GGA-PBEsol predicts that Nb4W3Al [Pmmm] has a phonon-limited resistivity at 300 K of 17.7 μΩ cm. GGA-PBEsol predicts that MgZrRhZn [F4̄3m] has a phonon-limited resistivity at 300 K of 36.5 μΩ cm. GGA-PBEsol predicts that ScAuSn [P6₃mc] (remark: doubtful) has a phonon-limited resistivity at 300 K of 45.5 μΩ cm. r²SCAN predicts that InNi₂Ga [P4/mmm] has a phonon-limited resistivity at 300 K of 10.2 μΩ cm. GGA-PBEsol predicts that Pt2CuAl [Pmmm] has a phonon-limited resistivity at 300 K of 4.5 μΩ cm. r²SCAN gives Au₃Pd [Pmm2] a phonon-limited resistivity at 300 K of 3.4 μΩ cm. r²SCAN gives Y₂CoGe₃ [Cm] a phonon-limited resistivity at 300 K of 92.7 μΩ cm. r²SCAN predicts that TiAg₂Sb [P4/mmm] has a phonon-limited resistivity at 300 K of 24.8 μΩ cm. r²SCAN gives YPd2Sn [Fm-3m] (at 10 GPa) a phonon-limited resistivity at 300 K of 60.0 μΩ cm. Experimentally, YPd2Sn (Fm-3m) at ambient pressure has a resistivity of 70.45 μΩ cm (polycrystal, 300 K, ac van der Pauw four-probe). GGA-PBEsol predicts that HfZrPd₂Cu₂Al₂ [P4̄m2] has a phonon-limited resistivity at 300 K of 40.4 μΩ cm. r²SCAN gives Ba2CuSi [R3m] a phonon-limited resistivity at 300 K of 52.6 μΩ cm. GGA-PBEsol gives TiTa₂Nb₃N₆ [P3m1] a phonon-limited resistivity at 300 K of 38.0 μΩ cm. r²SCAN gives PtGeSi [P4/nmm] a phonon-limited resistivity at 300 K of 20.7 μΩ cm. GGA-PBEsol predicts that CaPdAl [P4/nmm] has a phonon-limited resistivity at 300 K of 13.3 μΩ cm. GGA-PBEsol predicts that TiNiSb [P6₃mc] has a phonon-limited resistivity at 300 K of 57.7 μΩ cm. GGA-PBEsol gives Ti₂HfNbRu₄ [P4/mmm] a phonon-limited resistivity at 300 K of 15.0 μΩ cm.